Computed values

AlYSc3N5 (R3m) by GGA-PBE => bulk modulus 193 GPa
ordered Sn0.2Ge0.1Si0.7 (Imm2) by GFN1-xTB (tight binding) => bulk modulus 78 GPa
PtCo3Si4 (R3) by PET-OMat-S (machine-learned potential) => bulk modulus 207 GPa
Sn3CGe2 (P3m1) by GGA-PBE => bulk modulus 56 GPa
CdGeTi2O6 (R3) by GGA-PBE => bulk modulus 108 GPa
ScLiF4 (R-3m) by GGA-PBE => bulk modulus 70 GPa
Nb3Al3N8 (R-3m) by PET-OMAD-S (machine-learned potential) => bulk modulus 216 GPa
SnNbBa2O6 (Pmm2) by MACE-MPA-0 (machine-learned potential) (remark: doubtful) => bulk modulus 108 GPa
LaScAl2O6 (R3) by MACE-MPA-0+D3(BJ) (machine-learned potential) => bulk modulus 185 GPa
NbScC2 (P4/mmm) by MACE-MPA-0 (machine-learned potential) => bulk modulus 228 GPa
CdZrCSe (P3m1) by PET-OMAD-S+D3(BJ) (machine-learned potential) => bulk modulus 54 GPa
rock salt KBr by TPSS => bulk modulus 12 GPa [experimental value: bulk modulus = 14.7 GPa (ultrasonic)]
ordered Cd0.5Mg0.5 (Pm-3m) by GGA-PBE => bulk modulus 43 GPa
rock salt PbSe by r²SCAN => bulk modulus 52 GPa [experimental value: bulk modulus = 54.1 GPa]
HgCd2Te3 (P3m1) by r²SCAN => bulk modulus 40 GPa
Sc4ZnCdO8 (F-43m) by SevenNet-l3i5 (machine-learned potential) => bulk modulus 139 GPa